Calculated properties

According to HSE06 hybrid DFT, CdAgTlSe2 (P2/m, no. 10) has a theoretical band gap E_g of 0.94 eV.
According to HSE06 hybrid DFT, Rb2WS4 (rubidium tetrathiotungstate) (P21/m, no. 11) has a theoretical band gap E_g of 3.03 eV.
At the r2SCANh level, YKS2 (R-3m, no. 166) shows a theoretical band gap E_g of 3.35 eV. In the lab, YKS2 (R-3m) shows a band gap of 4.01 eV (doped, band edge in photoluminescence excitation).
At the DFT (PBE) level, In6Ge2OsO8 (Fm-3m, no. 225) shows a theoretical band gap E_g of 0.00 eV.
At the DFT (PBE) level, gudmundite (FeSbS) shows a theoretical band gap E_g of 0.00 eV.
According to HSE06 hybrid DFT, RuI3 (ruthenium(III) iodide) (Pmmn, no. 59) has a theoretical band gap E_g of 1.03 eV.
At the HSE06 hybrid DFT level, VCsF3 (Pm-3m, no. 221) shows a theoretical band gap E_g of 4.89 eV.
According to HSE06 hybrid DFT, FeYCaH5 (Imm2, no. 44) has a theoretical band gap E_g of 1.02 eV.
According to HSE06 hybrid DFT, Be3K2SiAs4 (Cm, no. 8) has a theoretical band gap E_g of 0.59 eV.
At the HSE06 hybrid DFT level, SnCaS2 (P4/nmm, no. 129) shows a theoretical band gap E_g of 0.75 eV.
At the r2SCAN+U level, Cr2SrBa2O8 (P1, no. 1) shows a theoretical band gap E_g of 0.52 eV.
According to r2SCAN meta-GGA, Cu3Rh2Sr (P6/mmm, no. 191) has a theoretical band gap E_g of 0.00 eV.
At the DD-RSH-CAM with spin-orbit coupling level, CaZnC2O6 (R32, no. 155) shows a theoretical band gap E_g of 8.69 eV.
According to HSEsol, PdCs2Br2Cl3 (Immm, no. 71) has a theoretical band gap E_g of 0.69 eV.
According to r2SCAN meta-GGA, AlCoCe (C2/m, no. 12) has a theoretical band gap E_g of 0.00 eV.
At the r2SCAN meta-GGA level, AuPt2CaSi (P4/nmm, no. 129) shows a theoretical band gap E_g of 0.00 eV.